| compound | space group | functional | result | lab value |
|---|---|---|---|---|
| rhombohedral Bi2Te3 | - | r2SCAN+rVV10, harmonic | highest Γ-point phonon frequency including LO-TO splitting 146 cm-1 | - |
| V4O7 | P-1 | PBEsol | a-axis lattice constant 5.484 angstrom; lattice parameter b 6.722 angstrom; cell parameter along the c axis 6.973 angstrom; lattice angle α 64.33 degrees; beta 70.52 degrees; γ 75.00 degrees | a = 5.504 Å (four-circle X-ray diffraction, on the paper's own axes) |
| NaSmP2S6 | P2_1/c | revPBE | volume 24 A^3/atom | volume 21.80 Å³/atom (diffraction) |
| L12 ZrRh3 | - | revTPSS | K0 239 GPa | - |